First-principles data

| Compound | Space group | System | Theory | Remark | Result | measured |
|---|---|---|---|---|---|---|
| Ag3InGa3 | P63/mmc, hexagonal | (0001) surface, 9.5 Å slab | DFT (PBEsol) | - | work function 4.37 eV | - |
| NaCdPS4 | I-4 | (100) surface, 9.6 Å film | DFT-LDA | - | electron affinity 3.24 eV | - |
| SrLa2Ag | P4mm | (110) surface, 5.3 Å film | DFT (PBEsol) | - | surface energy 0.65 J/m² | - |
| La3PdGa3Ge2 | P-62m, hexagonal | Bi-on-Ge substitution, 25% Bi substitution | AM05 | - | density of states within about 0.4 eV of the Fermi level 0.481 states/eV per atom | - |
| Ca3Y3P3Te2S | Cm, monoclinic | - | DFT (r2SCAN) | - | hole mass (harmonic mean over directions) 0.434 m_e; shear modulus (Hill average) 42.29 GPa; Young's modulus (Hill average) 103.1 GPa; energy of mixing from CaYPTe and CaYPS in the R3m structure 23.72 meV/atom; Poisson's ratio (Hill average) 0.218; longitudinal speed of sound in a polycrystal 5.374 km/s | - |
| In2SnS5 | P1, triclinic | Se-on-S substitution (site 2 of 5), 1/20 substitution | hybrid DFT (HSE06) | - | calculated widest gap near the Fermi level 2.454 eV; calculated gap between filled and empty levels 2.454 eV | - |
| Bi4Si3O12 | I-43d | Cd substituting for Bi, 1 in 8 | hybrid DFT (HSE06) | - | calculated widest gap near the Fermi level 4.765 eV; calculated gap between filled and empty levels 0.000 eV; net spin moment of the cell 1 μB; largest spin moment on one atom 0.079 μB | undoped Bi4Si3O12 (I-43d): optical gap 4.35 eV (single crystal, transmission cut-off wavelength) |
| Ti4O5 | I4/m | Cd substituting for Ti, 1 in 16 | AM05 | doubtful: it includes the strain energy of another functional's geometry | substitution energy 4.73 eV | - |